When unstrained AlN (P63mc) is measured, the volume is 10.43 Å³/atom (diffraction). Within PET-OMat-S (machine-learned potential), 2H-aluminum nitride (-1% uniaxial deformation along [0001]) is found to have a mean atomic volume of 10.6 A^3/atom.
HfZrNiSi3 (space group Amm2) (on the lattice of HfTiNiSi3) was studied in HSE06 (remark: without LO-TO splitting), where its highest Γ-point phonon frequency equals 416 cm⁻¹.
CoPdSi4 (cobalt palladium silicide) (space group R-3m, no. 166) was studied in LDA, where its enthalpy of formation equals -0.45 eV per atom.
Within r2SCAN, Ag2HgGeSe3Te (space group Cm) (at 1 GPa) (remark: without LO-TO splitting) is found to have a highest Γ-point phonon frequency of 270 cm⁻¹.
the Ca-Mn-Sn compound CaMnSn (space group P4/nmm, no. 129) was studied in MACE-MPA-0 (machine-learned potential) (remark: not the ground state), where its enthalpy of formation equals -0.27 eV per atom.
BeCd3S4 (beryllium cadmium sulfide) (space group P-43m, no. 215) (in the BeZn3S4 lattice) was studied in mTASK, where its calculated energy gap equals 4.02 eV.
TaRuN (tantalum ruthenium nitride) (space group P4/nmm, no. 129) was studied in PBEsol, where its D(E) averaged from about 0.4 eV below to about 0.4 eV above EF equals 0.666 states/eV per atom and its ω_max(Γ) of the simulation cell equals 591.8 cm⁻¹.
TaLaN2O (space group Pmc2_1, no. 26) was studied in r2SCAN, where its lowest optical phonon frequency at Γ (imaginary shown as negative) equals 67.72 cm⁻¹, its direction-averaged lattice contribution to the thermal conductivity at 300 K equals 5.302 W m⁻¹ K⁻¹ and its lattice thermal conductivity (κxx + κyy + κzz)/3 at 300 K with one isotope per element equals 5.304 W m⁻¹ K⁻¹.